Computed values

r2SCAN0 gives B2 CoHf a spin moment of hafnium of 0.35 μ_B and a spin moment of cobalt of 1.84 μ_B. Experiment gives YVO4 (I41/amd) a refractive index of 2.1 (tetragonal, single crystal, average index) and a size of the birefringence of 0.2225 (single crystal, at 633 nm, 298 K). DFT (PBE) predicts that YVO4 (I41/amd) (remark: of the electrons alone, at long wavelengths) has a RI of 2.05 and an optical anisotropy Δn of 0.210. Measurements on RbCuZrSe3 (Cmcm) find a band gap of 0.95 eV (diffuse reflectance). r2SCAN0 gives orthorhombic rubidium copper zirconium selenide RbCuZrSe3 (Cmcm, no. 63) a computed VBM–CBM gap of 1.90 eV. PBE+D3 predicts that hexagonal strontium indium arsenide SrIn2As2 (P6_3/mmc, no. 194) has a computed VBM–CBM gap of 0.00 eV. In the lab, In6S7 (P21/m) shows a band gap of 0.64 eV (single crystal, electrical conductivity and Hall coefficient against temperature). HSE06 with spin-orbit coupling predicts that In6S7 (P21/m) (on the r2SCAN structure) has a computed VBM–CBM gap of 0.81 eV. revTPSS predicts that orthorhombic TaCaO2N (Pmc2_1, no. 26) has an a-axis lattice constant of 7.801 Å, a b of 5.569 Å and a c-axis length of 5.676 Å. In experiments on Na2Te (Fm-3m), the volume is 32.60 Å³/atom (diffraction). MACE-MPA-0 (a learned potential that was trained on PBE), at its own relaxed structure and not DFT's gives cubic sodium telluride Na2Te (Fm-3m, no. 225) a V/N of 32.4 A^3/atom. r2SCAN+D3 gives orthorhombic perovskite GaLaO3 an ε_inf of 4.63. As measured, CuAs2O4 (P42/mbc) has a volume of 14.65 Å³/atom (diffraction). r2SCAN+D3 gives CuAs2O4 (P42/mbc) a V/N of 14.5 A^3/atom. When La3S4 (I-43d) is measured, the volume is 23.52 Å³/atom (diffraction). BLYP gives Th3P4-type La3S4 a V/N of 25.5 A^3/atom. Measurements on AlPrO3 (R-3c) find a volume of 10.78 Å³/atom (diffraction). revTPSS predicts that rhombohedral perovskite AlPrO3 has a V/N of 10.8 A^3/atom. Experiment gives Cr2SiO4 (Fddd) a = 5.7, b = 9.585, c = 11.165 Å (diffraction, on the paper's own axes). r2SCAN meta-GGA predicts that Cr2SiO4 (Fddd) has a b of 9.654 Å and a c-axis length of 11.117 Å. In experiments on SnCdP2 (I-42d), the band gap is 1.14 eV. r2SCAN0 predicts that chalcopyrite SnCdP2 has a computed VBM–CBM gap of 2.08 eV. r2SCAN meta-GGA predicts that monoclinic rubidium gold iodide RbAuI3 (C2/m, no. 12) has an E_coh of 2.36 eV/atom. Experimentally, Ca5B3O9F (Cm) has a = 8.129, b = 16.051, c = 3.539 Å (diffraction structure determination, on the paper's own axes). rev-vdW-DF2 gives monoclinic Ca5B3O9F (Cm, no. 8) an a-axis lattice constant of 8.131 Å, a b of 16.080 Å, a c-axis length of 3.528 Å and an interaxial angle β of 100.64 deg. When AlSb (F-43m) is measured, the formation enthalpy is -50.2 kJ/mol (zincblende, 300 K). vdW-DF-cx predicts that the aluminum antimonide AlSb has an E_f of -0.14 eV/atom.